Calculated properties

We ran AFQMC on tetragonal carbon disulfide (CS<sub>2</sub>) [P4<sub>2</sub>/mnm] and found that its cohesive energy is 4.179 eV/atom.

When cubic Zr<sub>4</sub>Ni<sub>5</sub>Ag<sub>3</sub>Sn<sub>4</sub> [P-43m] is calculated with optB88-vdW (remark: doubtful: it includes the strain energy of another functional's geometry), the formation energy is -0.31 eV per atom.

We ran DFT (r2SCAN) on monoclinic Na<sub>2</sub>Se<sub>5</sub> [C2/m] and found that its volume is 25.3 Å³ per atom.

We ran DFT (PBEsol) on tetragonal SrPdAl<sub>3</sub> [I4mm] (remark: without LO-TO splitting) and found that its highest zone-center phonon is 311 cm⁻¹.

When orthorhombic CuAlSTe [I2<sub>1</sub>2<sub>1</sub>2<sub>1</sub>] is calculated with PET-OMat-S (machine-learned potential), the volume is 23.0 Å³ per atom.

When orthorhombic MgNiGaO<sub>4</sub> [Imma] (biaxially strained by +0.5% in the (100) plane) is calculated with DFT (r2SCAN), the longest distance from Mg to its first shell of neighbours is 2.040 Å and the strain normal to the (100) plane is -0.384 %.

When Ca2N2Cl [C2/c] is calculated with DFT (PBEsol), the volume is 16.5 Å³ per atom.

When tetragonal BaSr<sub>3</sub>S<sub>4</sub> [P4/mmm] is calculated with DFT (r2SCAN), the calculated band gap is 2.74 eV.

We ran r²SCAN0 on AgCuCdSiS4 [I-4] (remark: doubtful: the cell isn't fully relaxed) and found that its calculated band gap is 3.13 eV.

When Mg2Cd5Te7 [R3m] (+2.25% biaxial strain in the (0001) plane, other dimensions held) is calculated with DFT (r2SCAN), the hole mass (harmonic mean over directions) is 0.313 m_e, the energy relative to the unstrained cell is 9.154 meV/atom and the mean in-plane stress, positive in tension is 1.907 GPa.

We ran PET-OMat-S (machine-learned potential) on hexagonal TiFeAs [P-62m] and found that its bulk modulus is 130 GPa.

We ran rev-vdW-DF2 on trigonal Mo<sub>2</sub>VSe<sub>2</sub>Te<sub>4</sub> [P3m1] and found that its formation energy is -0.38 eV per atom.

When tetragonal TaW<sub>4</sub>Ru<sub>4</sub> [I4/mmm] is calculated with r²SCAN+rVV10, the density of states within about 0.2 eV of the Fermi level is 0.883 states/eV per atom.

We ran DFT (r2SCAN) on LaPtSn2Si [I4mm] and found that its bulk modulus is 93 GPa.

When tetragonal Cu<sub>4</sub>RuAl<sub>5</sub> [P4/mmm] is calculated with DFT (r2SCAN) (remark: without LO-TO splitting), the highest zone-center phonon is 413 cm⁻¹.

When monoclinic TaW<sub>7</sub> [C2/m] (uniaxial strain ∥ [100]: +1.6%, transverse dimensions constant) is calculated with DFT (r2SCAN), the mean distance to the nearest neighbour is 2.753 Å, the shortest distance from W to its first shell of neighbours is 2.749 Å and the longest distance from W to its first shell of neighbours is 2.805 Å.

We ran DFT (PBEsol) on hexagonal UCuSb [P6<sub>3</sub>/mmc] (remark: doubtful: this method may have relaxed the cell to another structure than the given one) and found that its density is 12.22 g/cm³, its mean distance to the nearest neighbour is 2.789 Å, its lattice constant a is 4.879 Å, its lattice constant c is 5.579 Å and its mean distance from the Cu site to its 11 nearest neighbours is 2.990 Å.

We ran DFT (PBEsol) on orthorhombic La<sub>2</sub>Cu<sub>2</sub>O<sub>5</sub> [Pbam] (biaxially strained by +1.2% in the (001) plane) and found that its volume is 12.2 Å³ per atom. In the lab, unstrained La2Cu2O5 (Pbam) shows a volume of 12.53 Å³/atom (diffraction).

When trigonal IrAgCu<sub>2</sub>Al<sub>4</sub> [P3m1] is calculated with DFT (PBEsol), the volume is 14.8 Å³ per atom.

When orthorhombic Sb<sub>2</sub>STe<sub>2</sub> [Imm2] (in the unit cell of Ga<sub>2</sub>STe<sub>2</sub>) is calculated with DFT (r2SCAN), the mean distance to the nearest neighbour is 2.713 Å and the mean distance from the Sb site to its first shell of neighbours is 2.593 Å.

We ran DFT (r2SCAN) on tetragonal MgHgPb<sub>2</sub>As<sub>4</sub> [I-4] and found that its elastic constant C44 is 28.28 GPa, its Poisson's ratio (Hill average) is 0.315, its longitudinal speed of sound in a polycrystal is 3.382 km/s, its transverse speed of sound in a polycrystal is 1.759 km/s and its elastic Debye temperature is 189.3 K.

When trigonal Hf<sub>5</sub>SSe<sub>9</sub> [P3m1] is calculated with optB88-vdW, the calculated band gap is 0.55 eV.

We ran PET-OMAD-S (machine-learned potential) on rhombohedral HfPd<sub>4</sub>Ga<sub>3</sub> [R-3m] and found that its elastic constant C44 is 21.50 GPa, its Poisson's ratio (Hill average) is 0.407, its longitudinal speed of sound in a polycrystal is 4.096 km/s, its transverse speed of sound in a polycrystal is 1.624 km/s and its elastic Debye temperature is 221.2 K.

When monoclinic Te<sub>2</sub>PtS<sub>6</sub> [C2/m] (+1.5% [010] uniaxial strain) is calculated with r²SCAN+D3(BJ), the volume is 23.8 Å³ per atom.